DFT results

We ran N12 on AgIn₃P₂Te₂ (P-4m2) and found that its c44 is 26.48 GPa, its polycrystalline Poisson's ratio ν (Hill average) is 0.322, its polycrystalline longitudinal sound velocity is 3.842 km/s, its polycrystalline shear wave velocity is 1.969 km/s and its elastic Debye temperature θD is 214.0 K.
When C12H16Cl2AuN4O8 (P-1) is calculated with r²SCAN+D3(BJ), the heat of formation is -0.12 eV/atom.
When CsAu (Pm-3m) (at 4 GPa) is calculated with PET-OMat-S+D3(BJ) (machine-learned potential), the atomic volume is 31.7 Å3/atom. Experimentally, CsAu (Pm-3m) at ambient pressure has a volume of 38.60 Å³/atom (293 K, diffraction).
We ran M05 on 9R-ZnS (R3m) and found that its computed band-gap energy is 4.24 eV. Experimentally, ZnS (β, zincblende, F-43m) has a band gap of 3.84 eV.
When In₃PAs₂ (I-4m2) is calculated with DFT (r2SCAN), the wavenumber of the lowest-lying optical phonon at the Brillouin zone centre (negative if imaginary) is 54.02 cm^-1.
We ran v2-sregTM on MnCo2Al (Fm-3m) and found that its D(E) averaged from about 0.2 eV below to about 0.2 eV above EF is 0.490 states/eV per atom, its average Fermi velocity is 1.699 10⁵ m/s, its spin polarization near the Fermi level is 86.98 % and its maximum atom-resolved spin moment is 2.594 μ_B.
We ran WC on Zr2AgNi3In2 (P-4m2) and found that its D(E) averaged from about 0.2 eV below to about 0.2 eV above EF is 0.667 states/eV per atom.
When NbCr₂Se₅S (Cm) is calculated with hybrid DFT (HSE06), the computed band-gap energy is 0.00 eV.
When C2N2Te3 (Pnma) is calculated with r²SCAN0, the computed band-gap energy is 3.10 eV.
We ran DFT (PBEsol) on SrAsH (R3m) and found that its onset of the high-absorption region (α ≥ 10/μm) is 1.673 eV, its spectral reflectance at 589 nm is 33.60 %, its refractive index at 589 nm is 3.479, its imaginary part of the refractive index at 589 nm is 0.947, its refractive index at 193 nm is 1.695 and its imaginary part of the refractive index at 193 nm is 1.865.
When NaCu₃S₂ (R-3m) is calculated with PET-OMat-S (machine-learned potential), the heat of formation is -0.27 eV/atom.
When PtV₂S₆ (C2/m) is calculated with HSE12, the computed band-gap energy is 0.00 eV.
When BaBiCuTe₂Se (Cmc2₁) is calculated with PET-OMat-S (machine-learned potential), the Hill shear modulus is 15.25 GPa, the modulus of elasticity (Hill average) is 39.78 GPa, the polycrystalline Poisson's ratio ν (Hill average) is 0.304, the polycrystalline longitudinal sound velocity is 2.867 km/s, the polycrystalline shear wave velocity is 1.522 km/s and the elastic Debye temperature θD is 160.7 K.
When FeCoPd₄ (P2₁/m) is calculated with PET-OMat-S (machine-learned potential), the bulk modulus K is 106 GPa.
We ran PBE+U on KNa₂MnO₃ (Pnma) and found that its atomic volume is 15.4 Å3/atom.
When Cs₂TeCl₄Br₂ (I4/mmm) is calculated with vdW-DF-cx, the atomic volume is 33.3 Å3/atom.
We ran DFT (PBEsol) on SbP₃ (R3) and found that its computed band-gap energy is 0.51 eV.
When Fe6GaGe (P4/mmm) is calculated with r²SCAN+SOC, the D(E) averaged from about 0.2 eV below to about 0.2 eV above EF is 0.421 states/eV per atom, the maximum atom-resolved spin moment is 2.547 μ_B and the max. abs. orbital moment on a single atom is 0.050 μ_B.
We ran hybrid DFT (HSE06) on NbCo₂ (P6₃/mmc) ((0001)-plane biaxial strain: -0.8%) (remark: doubtful) and found that its total magnetic moment per atom is 1.40 μB per atom.
When orpiment (As₂S₃) (-3.6% axial strain in the [001] direction) is calculated with MACE-MPA-0+D3(BJ) (machine-learned potential) (remark: doubtful: it relaxed to a cell whose proportions differ from the given one's by over 8%), the atomic volume is 22.5 Å3/atom. Measurements on unstrained As2S3 (P21/c) find a volume of 23.14 Å³/atom (diffraction).
When CSe2 (P63/mmc) is calculated with rev-vdW-DF2, the spectral reflectance at 589 nm is 48.40 %, the refractive index at 589 nm is 3.708, the imaginary part of the refractive index at 589 nm is 2.565, the refractive index at 193 nm is 0.591 and the imaginary part of the refractive index at 193 nm is 2.345.
When InBi (P4/nmm) is calculated with DFT (r2SCAN), the atomic volume is 31.5 Å3/atom. As measured, it has a volume of 29.88 Å³/atom (diffraction).
When Ba₂Pt₃CuSn₄ (P-4m2) (+3% axial strain in the [001] direction) is calculated with r²SCAN-L, the D(E) averaged from about 0.2 eV below to about 0.2 eV above EF is 0.525 states/eV per atom.
We ran DFT (PBEsol) on Ca₃PbSe₄ (Imma) and found that its computed band-gap energy is 1.42 eV.
We ran rev-vdW-DF2 on HfCl₄ (P2/c) ((001)-plane biaxial strain: -2%) and found that its atomic volume is 26.2 Å3/atom. When unstrained HfCl4 (P2/c) is measured, the volume is 27.35 Å³/atom (diffraction).
We ran G0W0+BSE on CrVO4-type GaPO4 (Cmcm) and found that its refractive index at λ = 589 nm from the Bethe–Salpeter equation is 1.783. As measured, GaPO4 (cristobalite type) has a refractive index of 1.56 (at 589 nm).
We ran hybrid DFT (HSE06) on Ca8Rh (Fm-3m) and found that its computed band-gap energy is 0.00 eV.
We ran DFT (PBEsol) on NaH₃NBr (P2₁) and found that its electron band mass is 0.42 mₑ.
When SnFBr (P2₁/m) is calculated with DFT (LDA), the harmonic average of the effective mass of holes over crystal directions is 0.484 mₑ.
When Mg₂Sn₅S₅Se₂ (R3m) is calculated with DFT (r2SCAN), the heat of formation is -0.70 eV/atom.
We ran HSE06+D3 on La2PbI2 (R-3m) (+1% biaxial strain in the (001) plane, other dimensions held) and found that its computed direct band gap is 0.932 eV, its median optical transition energy E_med is 2.994 eV, its strain-induced change in total energy is 1.592 meV/atom and its average in-plane stress (tensile positive) is 0.634 GPa.
When Sr2TiRuO6 (P4/mmm) (P4/mmm order with 67% unlike pairs) is calculated with DFT (PBEsol) (remark: doubtful), the energy relative to the ordered Fm-3m structure is 0.141 meV/atom.